Simulation summary

1. PrH3 (C2/m, #12): GGA-PBEsol incompressibility 83 GPa
2. BiNbO4 (Cc, #9): DD-r2SCANH with spin-orbit coupling lowest direct band-to-band transition energy minus band gap in DD-r2SCANH 0.18 eV
3. ZrCo3 (R-3m, #166), (01-12) surface: r²SCAN surface energy σ 2.2 J/m^2
4. TaFe7C (Cmmm, #65): r²SCAN magnetic moment per atom 1.9 μB/atom
5. AgCuF3 (Pnma, #62): r2SCAN+rVV10 computed minimum vertical gap between the valence and conduction bands 1.34 eV
6. Sn2SbO6 (P-1, #2): r2SCAN+rVV10 volume 12 Å³/atom
7. Mn2Cu (I4/mmm, #139): r²SCAN shear modulus 61 GPa, Young's modulus of elasticity 154 GPa
8. RbOsO4 (I41/amd, #141): r²SCAN ΔEf -1.4 eV atom⁻¹
9. CuMnO2 (C2/c, #15): r2SCAN+U mass density 5.48 g/cm3 [experiment: CuMnO2 (crednerite, C2/m): density 5380 kg/m³, or 5.38 g/cm³]
10. Bi3Os3O11 (Pn-3, #201): r²SCAN computed energy gap 0.0 eV
11. Zn3InGaN4 (P1, #1): r²SCAN volume 13 Å³/atom
12. La4NiSb5 (P4mm): r2SCAN+rVV10 volume 30 Å³/atom
13. Na2CaMn3Si6O18 (P1, #1): PBEsol+DMFT at 600 K, paramagnetic max. local √⟨m_z²⟩ (DMFT) 4.85 μB, largest PM-state long-lived site magnetic moment along one axis calculated with DMFT 4.84 μB, computed energy gap of the paramagnetic state from dynamical mean-field theory 2.3 eV
14. LiCuMnSe2 (P3m1, #156): r²SCAN largest site-resolved magnetic moment 4.13 μB, magnetic polarization J 0.00 T, energy by which FM order is favored over the best competing order -107 meV per magnetic atom
15. Ru3Ir (P63/mmc, #194): r²SCAN magnetic moment per atom 0.0 μB/atom
16. BiMn2O6 (P-31m, #162): r2SCAN+U computed minimum vertical gap between the valence and conduction bands 0.81 eV
17. ScIrZnGa (F-43m, #216): r²SCAN incompressibility 158 GPa
18. MgBeTe2 (Pna21, #33): r²SCAN volume 28 Å³/atom
19. CuSiO3 (Pmma, #51): HSE06+D3 HSE06 bulk modulus 58 GPa, G_HSE06 33 GPa, HSE06 Young's modulus 83 GPa
20. Ba3ScInN4 (Pmm2): r²SCAN magnetic moment per atom 0.0 μB/atom
21. InZr2TiN5 (Cmc21, #36): r²SCAN ΔEf -1.3 eV atom⁻¹
22. Co2MoGe (P63/mmc, #194): a learned potential, on a structure that the potential relaxed and DFT didn't equilibrium volume V0 from ML force field relaxation only (no DFT relaxation) 12.64 Å³/atom, formation energy from a machine-learning potential on its own relaxed structure without DFT relaxation -0.074 eV atom⁻¹, ML-potential decomposition energy (negative if stable, structure relaxed by the potential and not by DFT) 66 meV/atom
23. BaYNiO4 (P21/m): r2SCAN+U computed minimum vertical gap between the valence and conduction bands 0.40 eV
24. V9Cr3Ni4 (P4/mmm, #123): r²SCAN mass density 6.95 g/cm3, energy above the convex hull of competing phases 113 meV/atom, cohesive energy Ec 4.48 eV atom⁻¹, electronic density of states at the Fermi level N(EF) 0.70 per eV per atom
25. ordered Ti2Co3RhIn1.5Ga0.5 (R-3m, #166): r²SCAN magnetic moment per atom 0.0 μB/atom
26. Hf5Ti2B2 (P-6m2, #187): r²SCAN magnetic moment per atom 0.0 μB/atom
27. ScCo3B2 (P6/mmm): r²SCAN volume 10 Å³/atom [experiment: volume 10.23 Å³/atom (diffraction)]
28. BaY2SnSe6 (Pmn21, #31): r²SCAN mass density 5.60 g/cm3, energy above the convex hull of competing phases 80 meV/atom, cohesive energy Ec 4.54 eV atom⁻¹
29. Li3ScF6 (P-3c1, #165): r2SCAN0 magnetic moment per atom 0.0 μB/atom
30. Ca2VMoN4 (P63/mmc, #194), (10-12) surface: r²SCAN surface energy σ 1.6 J/m^2
31. L21 Ni2FeSn, (111) surface: r²SCAN surface energy σ 1.7 J/m^2
32. SrY2ZnO5 (Imm2, #44): r²SCAN volume 14 Å³/atom